First-principles data

compound & space group & system & theory & remark & result & measured \\
\hline
PbSrHf$_{2}$O$_{6}$ & P4/mmm & external pressure of 3 GPa & PET-OMat-S (machine-learned potential) & without LO-TO splitting & top optical phonon 781 cm-1 & - \\
Mn$_{2}$Pt$_{3}$Ni$_{3}$ & Pmmm & - & MACE-MPA-0 (machine-learned potential) & - & energy of formation -0.29 eV/atom & - \\
HfWTi$_{2}$O$_{8}$ & Pm & -3% [100] uniaxial strain & GGA-PBEsol & - & volume 11.0 Å³/atom & - \\
trigonal barium disilicide & - & - & GGA-PBE & - & lowest optical phonon at the zone centre (negative if imaginary) 135.0 cm⁻¹ & - \\
MnTiO$_{2}$Br$_{2}$ & Pmm2 & ε$_{biax}$ = -1% in the (001) plane & vdW-DF & doubtful: the gap is so narrow that the bands may be crossed or inverted & theoretical band gap 0.05 eV & - \\
3C-SiC & F-43m & +1.5% biaxial strain in the (110) plane & PBE+D4 & - & theoretical band gap 1.30 eV & unstrained SiC (β (cubic, diamond-type), F-43m): band gap = 2.2 eV \\
MnNi$_{6}$Pt & P4/mmm & - & r²SCAN & - & theoretical band gap 0.00 eV & - \\
ordered Ga$_{2}$P$_{0.5}$Sb$_{0.5}$Bi & I-42m & +3% [001] uniaxial strain & PET-MAD-S 1.6 (machine-learned potential) & - & volume 28.3 Å³/atom & - \\
LiAlPBr & P6$_{3}$mc & - & GGA-PBE & - & theoretical band gap 0.00 eV & - \\
TaWGe$_{2}$Si$_{2}$ & C2/m & - & GGA-PBE & - & theoretical band gap 0.00 eV & - \\
FePtNi & P3m1 & ε$_{biax}$ = -0.5% in the (0001) plane & r²SCAN & - & density of states within about 0.2 eV of the Fermi level 0.781 states/eV per atom; mean Fermi velocity 4.343 10⁵ m/s; spin polarisation near the Fermi level -59.39 %; largest spin moment on one atom 3.100 μB & - \\
titanium dioxide-II & Pbcn & -0.5% [001] uniaxial strain & GGA-PBEsol & - & volume 10.1 Å³/atom & unstrained TiO2 (P42/mnm): volume = 10.38 Å³/atom (diffraction) \\